We ran MACE-MPA-0 (machine-learned potential) on AuAg9In2 [No. 123] (biaxially strained by +2.4% in the (100) plane) and found that its energy relative to the unstrained cell is 3.197 meV/atom and its mean in-plane stress, positive in tension is 1.034 GPa.
We ran GGA-PBEsol on CoPt2Al [No. 156] (P = 10 GPa) and found that its density of states within about 0.2 eV of the Fermi level is 0.967 states/eV per atom, its mean Fermi velocity is 3.114 10⁵ m/s, its spin polarisation near the Fermi level is -41.27 % and its largest spin moment on one atom is 1.088 μB.
We ran GGA-PBEsol on Mg3Zn4O7 [No. 44] (shear strain of +2.25% between the [010] and [100] directions) and found that its mean electron effective mass is 0.25 m_e.
We ran GFN1-xTB (tight binding) on ordered W0.5Mo0.5S2 [No. 51] (P = 4 GPa) and found that its mean electron effective mass is 1.00 m_e.
When ordered Ga0.5Al0.5P0.5Sb0.5 [No. 25] is calculated with LDA, the volume is 23.7 Å³/atom.
When CdHgAsI [No. 160] is calculated with MACE-MPA-0 (machine-learned potential), the volume is 35.0 Å³/atom.
We ran rev-vdW-DF2 on TiGeO4 [No. 14] (ε_[100] = -3%, uniaxial) and found that its volume is 10.1 Å³/atom.
We ran vdW-DF-C09 on CoSe [No. 194] and found that its density of states within about 0.2 eV of the Fermi level is 1.052 states/eV per atom and its mean Fermi velocity is 3.011 10⁵ m/s.
We ran GGA-PBEsol on Nb2TaCo3 [No. 8] and found that its density is 10.85 g/cm³, its mean distance to the nearest neighbour is 2.490 Å, its lattice constant a is 11.95 Å, its lattice constant b is 3.394 Å, its lattice constant c is 8.206 Å and its β of the conventional cell is 91.72 °.
We ran PW91 on MgCu3O4 [No. 156] (remark: doubtful) and found that its net magnetic moment is 0.00 μB/atom.
When Fe2YSi2 [No. 139] is calculated with rev-vdW-DF2, the density of states within about 0.2 eV of the Fermi level is 0.896 states/eV per atom.
In the lab, InSe (P63/mmc) at ambient pressure shows a highest zone-centre phonon of 226.7 cm⁻¹ (single crystal, Raman). We ran PBE+D4 on β-InSe [No. 194] (P = 1.5 GPa) (remark: without LO-TO splitting) and found that its highest zone-center phonon frequency is 235 cm-1.
When TiIr3O8 [Cmmm] (-2% uniaxial strain along [001]) is calculated with SevenNet-0 (machine-learned potential), the volume is 11.0 Å³/atom.
We ran GGA-PBEsol on PdNiSi2 [No. 4] (ε_[001] = -2.25%, uniaxial) (remark: doubtful) and found that its mean transverse strain is 0.964 %.
We ran GGA-PBE on ordered Hf0.5Ti0.5NbN2 [No. 10] (biaxially strained by +1.5% in the (001) plane) and found that its density of states within about 0.2 eV of the Fermi level is 0.421 states/eV per atom, its energy relative to the unstrained cell is 6.578 meV/atom and its mean in-plane stress, positive in tension is 6.577 GPa.
Experiment gives Sr2Mn2O5 (Pbam) a volume of 12.58 Å³/atom (diffraction). We ran r²SCAN on Sr2Mn2O5 [No. 55] (remark: not the ground state) and found that its volume is 12.7 Å³/atom.
When Ba4SbNbS8 [C2/m] (+2.4% uniaxial strain along [010]) is calculated with r²SCAN, the uniaxial stress, positive in tension is 2.128 GPa.
When CdZn2Se3 [No. 186] is calculated with GGA-PBE, the volume is 25.5 Å³/atom.
When Zr5CP4 [No. 166] (P = 6 GPa) is calculated with GGA-PBEsol, the lattice constant a is 3.550 Å, the lattice constant c is 44.71 Å, the density is 6.045 g/cm³, the mean distance to the nearest neighbour is 2.509 Å and the mean distance from the P site to its 6 nearest neighbours is 2.575 Å.
When ScInAl2O6 [R3] is calculated with MACE-MPA-0 (machine-learned potential), the formation energy is -2.85 eV/atom.
When Mg3P2 [No. 164] is calculated with LDA (VWN), the hole mass (harmonic mean over directions) is 0.289 m_e.
We ran r²SCAN on CoNi3Si8 [No. 47] and found that its lattice constant a is 3.790 Å, its lattice constant b is 5.315 Å, its lattice constant c is 7.585 Å, its density is 4.996 g/cm³, its mean distance to the nearest neighbour is 2.300 Å and its shortest distance from Ni to its first shell of neighbours is 2.306 Å.
We ran GGA-PBEsol on GeSb2S4 [No. 166] and found that its volume is 21.8 Å³/atom.
We ran SevenNet-l3i5 (machine-learned potential) on HgGaO2 [No. 65] and found that its volume is 18.5 Å³/atom.
When SrSc2HfO6 [Imm2] is calculated with GGA-PBEsol, the longest distance from Hf to its first shell of neighbours is 2.082 Å.
When ordered Cd0.2Hg0.8S [No. 160] is calculated with SevenNet-0 (machine-learned potential), the volume is 27.0 Å³/atom.
We ran PBE+D3(BJ) on AgSnF6 [P-1] and found that its density of states within about 0.2 eV of the Fermi level is 0.602 states/eV per atom.
We ran GGA-PBEsol on PbCdSSe [Pmm2] and found that its calculated smallest direct gap is 1.264 eV.
When TaNbO5 [Pmn21] (-1.5% biaxial strain in the (010) plane) is calculated with GGA-PBEsol, the volume is 13.6 Å³/atom.
We ran PW91 on an ultrathin sheet of SnSe (cell parameters taken from GeSe) (remark: without LO-TO splitting) and found that its highest zone-center phonon frequency is 189 cm-1.
When an ultrathin sheet of BN (+0.75% equibiaxial in-plane strain) is calculated with HSE06, the calculated band gap is 5.65 eV.
We ran PET-OMat-S (machine-learned potential) on Fe5Co3Mn2 [No. 123] and found that its shear modulus (Hill average) is 81.26 GPa, its Young's modulus (Hill average) is 212.2 GPa, its elastic constant C11 is 243.4 GPa, its elastic constant C12 is 154.1 GPa, its elastic constant C13 is 150.4 GPa and its elastic constant C33 is 243.3 GPa.